Simulation summary

monoclinic La2CuPtO6 in No. 14 by r2SCAN+U => magnitude of the Cu quadrupole coupling constant 114 MHz, frequency of the uppermost Cu NQR line 56.8 MHz
triclinic C12H12F6N4Si in No. 2 by r2SCAN+rVV10 => atomic volume 8.9 A^3/atom; vs experiment: volume = 9.23 Å³/atom (293 K, diffraction)
monoclinic CsNa2Tl3Cl6 in No. 12 by r2SCAN+rVV10 => atomic volume 29.9 A^3/atom
orthorhombic Ta6W5Rh in No. 71 by r2SCAN => interband ε_2 averaged over 800–2500 nm 51
orthorhombic Cu6Au5Ge in No. 71 by r2SCAN => 3d orbital population per Cu atom (occupied states) 9.8, occupied Cu 3d band centre relative to E_F -2.83 eV, 5d orbital population per Au atom (occupied states) 9.8, occupied Au 5d band centre relative to E_F -4.78 eV, 4s orbital population per Ge atom (occupied states) 1.6, occupied Ge 4s band centre relative to E_F -8.95 eV
tetragonal Fe3Pt4Cu in No. 123 by r2SCAN => calculated band-gap energy 0.00 eV
RbNa2BiI6 in R3 by r2SCAN+rVV10 => enthalpy of formation -1.11 eV/atom
TlYBr4 in C2/m by r2SCAN+rVV10 => valence-band hole effective mass at an angle of 10° to c 0.43 m_e, m_h* along b 2.0 m_e, effective hole mass along a direction tilted 10° from the normal to the b–c plane 4.5 m_e